PET-OMat-S (machine-learned potential) run on Co3RuSi8 (C2/m) finished: bulk modulus = 156 GPa
PBEsol run on nickel(II) oxide (R-3m) finished: bulk modulus = 224 GPa; vs expt.: bulk modulus 173.7 GPa (298 K, Voigt-Reuss-Hill average of measured pseudocubic elastic constants)
SevenNet-l3i5 (machine-learned potential) run on ZnP4 (P21/c) finished: bulk modulus = 63 GPa
PBE+D3 run on bct tin (I4/mmm) finished: bulk modulus = 48 GPa; vs expt.: bulk modulus 56.65 GPa (body-centered tetragonal, high-pressure phase, extrapolated to zero pressure, diamond anvil XRD)
r²SCAN run on GaIn2LuO6 (P-6m2) finished: bulk modulus = 172 GPa
LDA run on CaNbO2S (P4/mmm), at the lattice parameters of SrNbO2S finished: bulk modulus = 133 GPa
PBEsol run on ClNPd2 (P-4m2), at the lattice parameters of Pt2NCl finished: bulk modulus = 118 GPa
PBEsol run on layered perovskite F4MgRb2 finished: bulk modulus = 46 GPa
LDA run on Al3AsSb2 (P3m1) finished: bulk modulus = 61 GPa
PET-MAD-S 1.6 (machine-learned potential) run on Si2TiV (Pmmm) finished: bulk modulus = 148 GPa
PBE run on LiInS2 (P3m1) finished: bulk modulus = 32 GPa
SevenNet-l3i5 (machine-learned potential) run on ordered CuCl0.5Br0.5 (P3m1) finished: bulk modulus = 47 GPa
PET-OMat-S+D3(BJ) (machine-learned potential) run on CsNaPb2Br6 (P4/mmm) finished: bulk modulus = 19 GPa
PET-OMAD-S+D3(BJ) (machine-learned potential) run on ordered GaP0.5As0.5 (P-4m2), at the lattice parameters of In2PAs finished: bulk modulus = 24 GPa
PBEsol run on BaPbNb2O6 (Fm-3m) finished: bulk modulus = 192 GPa
EAM (force field) run on bcc gold finished: bulk modulus = 167 GPa; vs expt.: Au (fcc, Fm-3m): bulk modulus 180 GPa
PET-OMat-S (machine-learned potential) run on S3SeTe2Zn6 (P3m1) finished: bulk modulus = 54 GPa
PET-MAD-S 1.6 (machine-learned potential) run on AlIn2GaAs2Bi2 (Pmm2) finished: bulk modulus = 47 GPa
r²SCAN run on cadmium metastannate (R32) finished: bulk modulus = 161 GPa; vs expt.: CdSnO3 (phase not stated): bulk modulus 185 GPa
CHGNet 0.3.0 (machine-learned potential) run on wurtzite indium arsenide finished: bulk modulus = 33 GPa; vs expt.: InAs (phase not stated): bulk modulus 57.9 GPa (293 K, from single-crystal elastic constants)
LDA run on w-aluminum nitride finished: bulk modulus = 203 GPa; vs expt.: bulk modulus 210.4 GPa (wurtzite, derived from measured elastic constants)
EAM (force field) run on Fe3Mo5Zr4 (C2/m) finished: bulk modulus = 205 GPa
PBE run on CdHgTe3Zn (P3m1) finished: bulk modulus = 37 GPa
PBE run on ordered Mg0.75Zn0.25O (Cmmm) finished: bulk modulus = 155 GPa